Simulation summary

formula & symmetry & theory & remark & calculated VBM–CBM gap [eV] & observed \\
\hline
SrPtO3 & Pnma & r²SCAN+rVV10 & - & 0.7 & - \\
Li₃NdAs₂ & P3̄m1 & r²SCAN & 4f levels left out & 0.4 & - \\
AgAl₂O₄ & P2₁/m & HSE & - & 1.0 & - \\
HgScInSnS₆ & I4₁md & HSE & - & 1.9 & - \\
Li₂CaSiO₄ & I4̄2m & HSE & - & 7.3 & - \\
Ac₂MgGeO₆ & C2/m & HSE & - & 5.7 & - \\
rock salt CdS & - & HSEsol & - & 1.1 & CdS (phase not stated): band gap 2.42 eV (direct, bulk) \\
HfTaO₃N & P2₁/c & HSE & - & 3.5 & Ta0.5Hf0.5N0.5O1.5 (alloy, P21/c): band gap 2.27 eV (diffuse reflectance) \\